First-principles data

At the r²SCAN level, Li2CoS2 (space group I212121) shows a formation energy per atom of -1.04 eV/atom.
According to r2SCAN+rVV10, Cs2HgSnO4 (space group #82) has a crystallographic density D_x of 6.48 g cm⁻³, an energy relative to competing phases of 84 meV per atom and an E_coh per atom of 3.55 eV/atom.
At the r²SCAN level, LuFeC2 (space group #38) shows an average volume per atom of 11.6 Å³ per atom.
According to r2SCAN+rVV10, Pb2LuSbO6 (space group #146) has an average volume per atom of 14.0 Å³ per atom.
At the r²SCAN level, BaAl2Ge2 (space group #139) shows a magnetic moment of 0.00 μ_B/atom.
According to r²SCAN, EuTaW4B4 (space group #83) has a largest local moment of 6.38 Bohr magnetons, a net magnetization of 0.00 T, an absolute DOS spin polarization at E_F of 0.0 % and an E(lowest non-FM order) − E(FM) of -6 meV per magnetic atom.
At the r²SCAN level, normal spinel magnesium aluminum oxide shows a formation energy per atom of -3.27 eV/atom. Measurements on MgAl2O4 (Fd-3m) find a formation enthalpy of -3.4044 eV/atom (spinel, 298 K).
At the GGA-PBE level, Bi2TiO5 (space group #36) shows a calculated E_g^dir of 2.64 eV.
According to r2SCAN+rVV10, Ba7O2H7Cl3 (space group #160) has a formation energy per atom of -1.66 eV/atom.
At the r2SCANh level, CuNiO(SO4) (space group #15) shows a calculated band gap E_g of 2.62 eV.
According to r²SCAN, KTaO3 (space group R-3) has a formation energy per atom of -2.89 eV/atom. Measurements on KTaO3 (perovskite, Pm-3m) find a formation enthalpy of -1408 kJ/mol (powder, calorimetry).
At the TASK level, LiZrIrSn (space group F-43m) shows a calculated band gap E_g of 2.05 eV.
At the r2SCAN+U level, MnCr5O16 (space group P-1) shows a largest local moment of 2.55 Bohr magnetons, a net magnetization of 0.04 T and an E(lowest non-FM order) − E(FM) of -10 meV per magnetic atom.
According to r2SCAN with spin-orbit coupling, K2PtBi2 (space group Cmcm) has a r2SCAN spin splitting at the valence band maximum of 0.000 meV, a r2SCAN Rashba coefficient α_R at the valence band maximum of 0.00 eV Å, a r²SCAN spin-splitting energy ΔE at the CBM of 0.000 meV, a CBM Rashba splitting parameter calculated with r²SCAN of 0.00 eV Å and a valley splitting Δ_v of the valence band edge at the r²SCAN level of 0.000 meV.
According to GGA-PBEsol, KAu3(CN)4 (space group #166) has a calculated band gap E_g of 2.10 eV.
At the r2SCAN+U level, KVF3 (potassium vanadium trifluoride) (space group #194) shows a formation energy per atom of -2.96 eV/atom.
According to r²SCAN, NaAu2Ga2 (space group #12) has an average volume per atom of 20.0 Å³ per atom.
At the r²SCAN level, La5CuCd4 (space group #123) shows a crystallographic density D_x of 6.91 g cm⁻³, an energy relative to competing phases of 16 meV per atom, an E_coh per atom of 3.10 eV/atom and a DOS at the Fermi level of 0.90 per eV per atom.
At the r²SCAN level, Li4O(O2) (space group R-3m) shows a calculated band gap E_g of 3.77 eV.
At the r²SCAN level, K2UO4 (space group I4/mmm) shows a magnetic moment of 0.00 μ_B/atom.
According to GGA-PBE, RbLiMgS2 (space group #119) has a crystallographic density D_x of 2.51 g cm⁻³, an energy relative to competing phases of -36 meV per atom and an E_coh per atom of 3.37 eV/atom.
According to a fit to the RPA's screening (on r2SCAN's bands), K2TlCl3 (space group #65) has an inverse screening length μ of 1.27 Å⁻¹.
According to r²SCAN, Ca2Cu2In (space group #71) has a crystallographic density D_x of 4.80 g cm⁻³, an energy relative to competing phases of 22 meV per atom, an E_coh per atom of 3.17 eV/atom and a DOS at the Fermi level of 0.37 per eV per atom.
According to r²SCAN, CsScBr3 (space group #194) has a crystallographic density D_x of 4.17 g cm⁻³, an energy relative to competing phases of 3 meV per atom, an E_coh per atom of 3.68 eV/atom and a DOS at the Fermi level of 0.39 per eV per atom.